trigonal Mo3 S4 Se4 W1 (P3m1, trigonal), +3.6% shear deformation between [11-20] and [1-100]
functional: GFN1-xTB (tight binding)
energy relative to the unstrained cell: 4.426 meV/atom
shear stress: 2.129 GPa

tetragonal As3 Ga1 In2 (I-4m2, tetragonal)
functional: DFT-LDA
volume: 25.6 Å³/atom

tetragonal Nb1 O2 (I41/amd, tetragonal)
functional: vdW-DF2
volume: 12.8 Å³/atom
lab value: Nb1 O2 (I41/a): volume 11.69 Å³/atom (diffraction)

O2 Sn1, ultrathin sheet
functional: DFT-LDA
mean in-plane Young's modulus of the sheet: 128.0 N/m